With GGA-PBE, we obtain for the (10-11) In surface (R-3m) (8.6 Å thick) a workfunction of 3.9 eV. Experimentally, In (I4/mmm) has a work function of 4.12 eV.

With GGA-PBEsol, we obtain for a (110) surface slab of CdS (roughly 10 Å in thickness, outermost S sites occupied by Te) a CBM depth below vacuum of 4.1 eV.

Calculations on a two-dimensional (2D) nanosheet of PtSnS4 (C2/m) (1-layer) with HSE06@PBE yield an IP of 6.7 eV.

With LDA, we obtain for the (1 0 0) PdCo3 surface (Imm2) (6.4 Å thick) (remark: doubtful: it includes the strain energy of another functional's geometry) a surface energy of 3.0 J/m2.

With Stillinger-Weber (force field), we obtain for ZnCdSeS (I212121) a ΔH_mix relative to CdZnS2 (P-4m2) and CdZnSe2 (P-4m2) of 5.283 meV per atom.

With GGA-PBEsol, we obtain for Nb_Hf in a sheet of SnGeHf2O6 (site fraction 1/6) a total magnetization of the cell of 1 Bohr magnetons and a maximum site-projected spin moment of 0.552 Bohr magnetons.

Calculations on Ga12TeS5Se6 (P31m) with PET-OMAD-S+D3(BJ) (machine-learned potential) yield a Hill shear modulus of 23.51 GPa, an E_VRH of 58.32 GPa, an ω_max(Γ) of the simulation cell of 341.3 cm^-1 and a ΔH_mix relative to Ga2TeSe (P-6m2) and Ga2SSe (P-6m2) of -0.353 meV per atom.

Calculations on a (110) film of Ni2AuSn (about 9 Å thick, with Bi for the outermost Sn) with LDA (VWN) yield an electronic density of states near the Fermi level (within about 0.2 eV) of 0.622 states/eV per atom.